DFT results

compound & space group & functional & result & measured \\
\hline
vacancy-ordered double perovskite Tl2ZrCl6 & Fm-3m & HSE06 & calculated minimum direct energy gap 4.69 eV & - \\
Ga3Se2S & P3m1, trigonal & HSE06 & calculated minimum direct energy gap 2.17 eV & - \\
Li3PS4 & Pmc21, orthorhombic & r²SCAN & calculated minimum direct energy gap 3.25 eV & - \\
HfMgS2 & P63/mmc, hexagonal & HSE06 & calculated minimum direct energy gap 1.46 eV & - \\
CaSiS3 & P212121, orthorhombic & HSE06 & calculated minimum direct energy gap 3.86 eV & - \\
KPdVF7 & C2/c & r²SCAN+U & calculated minimum direct energy gap 1.45 eV & - \\
MgLi2Si & F-43m, cubic & HSE06 & calculated minimum direct energy gap 2.61 eV; density 1.73 g/cm³; ΔE vs. competing phases 9 meV/atom & - \\
VFeCoO5 & C2/c, monoclinic & r²SCAN & calculated minimum direct energy gap 1.03 eV & - \\
VAgO3 & C2/c, monoclinic & HSE06 & calculated minimum direct energy gap 1.90 eV & - \\
MoAcO3 & R-3c, rhombohedral & r²SCAN & calculated minimum direct energy gap 1.79 eV & - \\
MoNaO2 & R-3m, rhombohedral & r²SCAN+U & calculated minimum direct energy gap 3.65 eV & - \\
PbCs2O2 & P-1, triclinic & HSE06 & calculated minimum direct energy gap 2.70 eV; calculated SOC-corrected band gap 2.69 eV & - \\
PbAl2GeO6 & R-3 & HSE06 & calculated minimum direct energy gap 5.02 eV & - \\
KO & Immm, orthorhombic & PBE & calculated minimum direct energy gap 2.28 eV & - \\
PdCs2F4 & C2/m, monoclinic & r²SCAN+rVV10 & calculated minimum direct energy gap 2.62 eV & - \\
FeAgCs2F6 & Fm-3m, cubic & PBE & calculated minimum direct energy gap 1.03 eV & - \\
TaCeO4 & Cmc21, orthorhombic & HSE06 & calculated minimum direct energy gap 2.98 eV & - \\
MnFeF6 & P-1 & r²SCAN & calculated minimum direct energy gap 0.48 eV & - \\
PdPbF4 & I4/mcm, tetragonal & HSE06 & calculated minimum direct energy gap 3.34 eV & - \\
K3BP2 & C2/c & HSE06 & calculated minimum direct energy gap 2.63 eV; density 1.79 g/cm³; ΔE vs. competing phases -79 meV/atom & K3BP2 (monoclinic): density = 1.802 g/cm³ (single crystal, X-ray density) \\
AuRbI2 & P4/mbm, tetragonal & HSE06 & calculated minimum direct energy gap 4.05 eV; density 4.86 g/cm³ & - \\
ZrIn2Br6 & Fm-3m, cubic & HSEsol & calculated minimum direct energy gap 3.54 eV; density 4.72 g/cm³; ΔE vs. competing phases 28 meV/atom & - \\
Pt2TeCl4 & Pm & HSE06 & calculated minimum direct energy gap 2.89 eV & - \\
MoFeO4Cl & P4/nmm, tetragonal & r²SCAN & calculated minimum direct energy gap 1.89 eV & - \\
NbLa3O7 & Cmcm, orthorhombic & r²SCAN & calculated minimum direct energy gap 3.49 eV & - \\
InAlAs2 & Pmc21 & HSE06 & calculated minimum direct energy gap 1.56 eV & - \\
MnNa2Ge2Se6 & I4/mcm, tetragonal & HSE06 & calculated minimum direct energy gap 2.39 eV & - \\
Zr2I3Br & P21/m, monoclinic & HSE06 & calculated minimum direct energy gap 0.70 eV & - \\
Li3B13N14 & P21, monoclinic & r²SCANh & calculated minimum direct energy gap 4.66 eV; density 2.03 g/cm³; ΔE vs. competing phases 34 meV/atom & - \\
ReHgCl6 & R3, rhombohedral & HSE06 & calculated minimum direct energy gap 2.53 eV & - \\
In5AgSe8 & P-42m, tetragonal & HSE06 & calculated minimum direct energy gap 1.25 eV & band gap = 1.1 eV (polycrystal, UV-vis absorption edge) \\
BaSi2S5 & C2, monoclinic & HSE06 & calculated minimum direct energy gap 3.63 eV & - \\